Pt<sub>2</sub>Ga<sub>3</sub> in P-3m1, no. 164, on the lattice of Pt2Cu3 by GGA-PBEsol => density of states within about 0.2 eV of the Fermi level 0.212 states/eV per atom, Drude plasma energy (mean over directions) 5.680 eV, Drude plasma energy (in the basal plane) 6.199 eV, Drude plasma energy (along c) 4.465 eV, resistivity times mean free path, ρλ (mean over directions) 14.42 10⁻¹⁶ Ω m², resistivity times mean free path, ρλ (in the basal plane) 12.36 10⁻¹⁶ Ω m²
ordered AlAs<sub>0.5</sub>Sb<sub>0.5</sub> in P-4m2, no. 115, -0.75% biaxial strain in the (001) plane by GGA-PBEsol => bulk modulus 64 GPa
AlNbCN in P3m1 by vdW-DF-C09 => density of states within about 0.2 eV of the Fermi level 0.634 states/eV per atom, mean Fermi velocity 2.338 10⁵ m/s
titanium trialuminide in I4/mmm, no. 139, on the lattice of VAl3 by r²SCAN => phonon-limited resistivity at 300 K 8 μΩ cm; vs experiment: TiAl3 (I4/mmm): resistivity 20 μΩ cm (film, approximate value)
NaCl-type lanthanum phosphide, +1.5% uniaxial strain along [001] by PBE+D3 => density of states within about 0.2 eV of the Fermi level 0.090 states/eV per atom, energy relative to the unstrained cell 2.802 meV/atom, uniaxial stress, positive in tension 2.260 GPa
CaGaGeH in P3m1, no. 156 by HSE => calculated band gap 0.9 eV
SiC in P3m1, -2% uniaxial strain along [1-100] by GGA-PBEsol => energy relative to the unstrained cell 6.127 meV/atom, uniaxial stress, positive in tension -9.087 GPa
NaCl-type lithium iodide, at 0.5 GPa by r²SCAN => volume 26 Å³ per atom; vs experiment: LiI (Fm-3m) at ambient pressure: volume 27.00 Å³/atom (diffraction)
B2 TiRu in Pm-3m, no. 221 by LDA => volume 14 Å³ per atom; vs experiment: volume 14.47 Å³/atom (diffraction)
GaYN<sub>2</sub> in P-4m2, no. 115 by LAK => elastic constant C13 118.5 GPa, elastic constant C33 198.3 GPa, elastic constant C44 36.21 GPa, Poisson's ratio (Hill average) 0.370, longitudinal speed of sound in a polycrystal 6.002 km/s, transverse speed of sound in a polycrystal 2.729 km/s
InAu<sub>2</sub>Sb in P-6m2, no. 187 by PET-MAD-S 1.6 (machine-learned potential) => formation energy -0.2 eV per atom
InAl<sub>2</sub>P<sub>2</sub>As in I-4m2, no. 119 by GGA-PBEsol => lowest optical phonon at the zone centre (negative if imaginary) 77.36 cm⁻¹, mean lattice thermal conductivity at 300 K 25.63 W/(m K), lattice thermal conductivity across the c axis at 300 K 30.06 W/(m K), mean lattice thermal conductivity at 300 K with a single isotope of each element 25.69 W/(m K), mean electronic relative permittivity 9.574, long-wavelength refractive index (mean over directions) 3.094
MgZn<sub>2</sub>O<sub>3</sub> in P3m1, no. 156 by PBE+D3 => calculated band gap 1.1 eV; vs experiment: MgZn2O3 (alloy, P63mc): band gap 3.99 eV (film, optical transmission)
rock salt barium telluride in Fm-3m, no. 225, +1.5% uniaxial strain along [110], other dimensions held by GGA-PBEsol => calculated smallest direct gap 1.800 eV
antiperovskite MgCNi<sub>3</sub> by PET-OMAD-S (machine-learned potential) => longitudinal speed of sound in a polycrystal 6.559 km/s, transverse speed of sound in a polycrystal 3.361 km/s, elastic Debye temperature 508.1 K; vs experiment: Debye temperature 287 K (cubic antiperovskite, ceramic, calorimetric, specific heat at 8 T)
anti-rutile dititanium nitride by GGA-PBEsol => resistivity from phonons at 300 K (in the basal plane) 32.35 μΩ cm, resistivity from phonons at 300 K (along c) 12.39 μΩ cm, electron-phonon coupling constant λ 0.318, electrons' mean free path at 300 K 6.355 nm
CsCl-type HfRu by r²SCAN => density of states within about 0.2 eV of the Fermi level 0.173 states/eV per atom, mean Fermi velocity 6.980 10⁵ m/s
cubic tantalum carbide, at 12 GPa by CHGNet 0.3.0 (machine-learned potential) (remark: without LO-TO splitting) => highest zone-center phonon 259 cm⁻¹
KAs<sub>4</sub>O<sub>6</sub>I in P6/mmm, no. 191 by LDA => electron effective mass 0.63 electron masses
MgZn2SeTe2 in I-4m2 by PET-OMat-S+D3(BJ) (machine-learned potential) => lowest optical phonon at the zone centre (negative if imaginary) 44.11 cm⁻¹, mean lattice thermal conductivity at 300 K 7.056 W/(m K), lattice thermal conductivity across the c axis at 300 K 8.157 W/(m K), mean lattice thermal conductivity at 300 K with a single isotope of each element 7.273 W/(m K)
B2 ScRu in Pm-3m by PET-MAD-S 1.6 (machine-learned potential) => bulk modulus 129 GPa
anatase (titanium dioxide), at 5 GPa by GFN1-xTB (tight binding) => volume 10 Å³ per atom; vs experiment: TiO2 (I41/amd) at ambient pressure: volume 11.37 Å³/atom (298 K, diffraction)
trinickel silicide in Pm-3m, no. 221, -2.4% uniaxial strain along [110] by GGA-PBE => mean Fermi velocity 1.680 10⁵ m/s, energy relative to the unstrained cell 6.215 meV/atom, uniaxial stress, positive in tension -7.896 GPa
ordered Mg<sub>0.5</sub>Zn<sub>0.5</sub>O in P-6m2, no. 187, +2% biaxial strain in the (0001) plane by WC => calculated band gap 1.0 eV; vs experiment: Mg0.5Zn0.5O (alloy): band gap 4.5 eV (film)